{"compound": "Sc24Mg8B32F3", "space_group": "No. 156", "method": "DFT (r2SCAN)", "incompressibility [GPa]": 113}
{"compound": "Ti6C5H", "space_group": "No. 12", "method": "DFT (r2SCAN)", "calculated energy band gap [eV]": 0.0}
{"compound": "BiV3O9", "space_group": "No. 12", "method": "DFT (r2SCAN)", "V/N [Å^3/atom]": 13}
{"compound": "NaSr3Be3(BO3)3F4", "space_group": "No. 160", "method": "DFT (r2SCAN)", "modulus of elasticity in shear [GPa]": 32, "Young's modulus [GPa]": 84}
{"compound": "Y3Ni2RhSb3", "space_group": "No. 44", "method": "DFT (r2SCAN)", "net spin moment [μB/atom]": 0.0}
{"compound": "Co3Ni4Al4Si14", "space_group": "R-3m", "system": "(0001) surface, slab: large", "method": "RPBE", "hydrogen adsorption energy calculated with the RPBE functional [eV]": -0.68, "sulfur adsorption energy calculated with the RPBE functional [eV]": -1.00, "RPBE adsorption energy difference E_ads(H) − E_ads(S) [eV]": 0.32}
{"compound": "K2PbSnIBrCl4(-112)", "space_group": "No. 2", "method": "r2SCAN+rVV10", "IP [eV]": 5.9}
{"compound": "Hf3C2Sb2", "space_group": "No. 164", "method": "DFT (PBEsol)", "V/N [Å^3/atom]": 19}
{"compound": "Th3As5S", "space_group": "No. 12", "method": "DFT (r2SCAN)", "V/N [Å^3/atom]": 24}
{"compound": "Ac3Cu4Ge4", "space_group": "No. 71", "method": "DFT (r2SCAN)", "crystal density [g/cm3]": 8.50, "E_compound − E_competing phases [meV/atom]": 0, "cohesion energy [eV/atom]": 4.40, "electronic density of states at the Fermi level N(EF) [per eV per atom]": 0.37}
{"compound": "trigonal dititanium carbide(10-14)", "space_group": "No. 166", "method": "DFT (r2SCAN)", "surface energy per unit area [J/m^2]": 2.0}
{"compound": "Zn2Ti3O8", "space_group": "P63mc", "method": "r2SCAN+rVV10", "net spin moment [μB/atom]": 0.0}
{"compound": "monoclinic Nb6C5", "method": "DFT (r2SCAN)", "V/N [Å^3/atom]": 12, "observed": "volume = 12.00 Å³/atom (diffraction)"}
{"compound": "CsZn4Al5Te12", "space_group": "P1", "system": "(100) surface", "method": "r2SCAN+rVV10", "surface energy per unit area [J/m^2]": 0.5}
{"compound": "Cs16Ag7Bi8IrBr48", "space_group": "No. 87", "method": "HSEsol", "crystal density [g/cm3]": 5.12}
{"compound": "PbCdS2", "space_group": "No. 166", "method": "r2SCAN+rVV10", "crystal density [g/cm3]": 6.94, "E_compound − E_competing phases [meV/atom]": 34, "cohesion energy [eV/atom]": 3.34}
{"compound": "Hg3Ga2S6", "space_group": "No. 43", "system": "spin polarisation off", "method": "DFT (r2SCAN)", "crystal density [g/cm3]": 6.00, "cohesion energy [eV/atom]": 2.73}
{"compound": "Cu24Al7As", "space_group": "Pm-3m", "system": "(211) surface", "method": "DFT (r2SCAN)", "surface energy per unit area [J/m^2]": 1.6}
{"compound": "Sn2GeO6", "space_group": "No. 60", "method": "hybrid DFT (HSE06)", "calculated min. direct gap [eV]": 3.36, "calculated Eg (with SOC) [eV]": 3.35}
{"compound": "FeCoAlGe", "space_group": "No. 216", "method": "DFT (r2SCAN)", "enthalpy of formation [eV/atom]": -0.1}
{"compound": "KMg6Hf11Cd3ZnB30", "space_group": "No. 157", "method": "DFT (r2SCAN)", "⟨γ⟩_Wulff [J/m^2]": 0.68, "surface area fraction of the dominant form on the equilibrium crystal shape [%]": 79, "flatness of the Wulff construction": 7.29, "elongation of the Wulff shape": 1, "equilibrium morphology sphericity": 0.52, "formation energy at a particle size of 5 nm [eV/atom]": -0.551}
{"compound": "Nb8O(110)", "space_group": "No. 69", "method": "DFT (r2SCAN)", "surface energy per unit area [J/m^2]": 2.3}
{"compound": "Ca2Pt", "space_group": "No. 227", "method": "r2SCAN+rVV10", "V/N [Å^3/atom]": 32}
{"compound": "Zn2InSbN4(010)", "space_group": "No. 31", "method": "r2SCAN+rVV10", "surface energy per unit area [J/m^2]": 1.2}
{"compound": "PbHf7O16(111)", "space_group": "No. 1", "method": "DFT (r2SCAN)", "remark": "may be polar", "surface energy per unit area [J/m^2]": 1.4}
{"compound": "YScAl", "space_group": "No. 139", "method": "DFT (r2SCAN)", "crystal density [g/cm3]": 3.49, "E_compound − E_competing phases [meV/atom]": 36, "cohesion energy [eV/atom]": 4.23, "electronic density of states at the Fermi level N(EF) [per eV per atom]": 0.57}
{"compound": "GaAlO3", "space_group": "Pna21", "method": "r2SCAN+rVV10", "calculated energy band gap [eV]": 4.4, "observed": "GaAlO3 (alloy, R-3c): band gap = 6.45 eV (film, XPS energy-loss onset)"}
{"compound": "Sn2GeMo3O12", "space_group": "No. 62", "method": "DFT (r2SCAN)", "enthalpy of formation [eV/atom]": -1.9}
{"compound": "Sr3NiCu2(0001)", "space_group": "No. 164", "method": "DFT (r2SCAN)", "surface energy per unit area [J/m^2]": 0.3}
{"compound": "phenacite (beryllium silicate)", "method": "DD-r2SCANH", "energy by which the lowest direct gap exceeds the band gap with the DD-r2SCANH functional [eV]": 0.06}
{"compound": "Cs6Pb6Ti4Si2O21", "space_group": "No. 162", "method": "DFT (r2SCAN)", "incompressibility [GPa]": 37}
{"compound": "Hf4TaN5(100)", "space_group": "No. 87", "method": "DFT (r2SCAN)", "surface energy per unit area [J/m^2]": 2.1}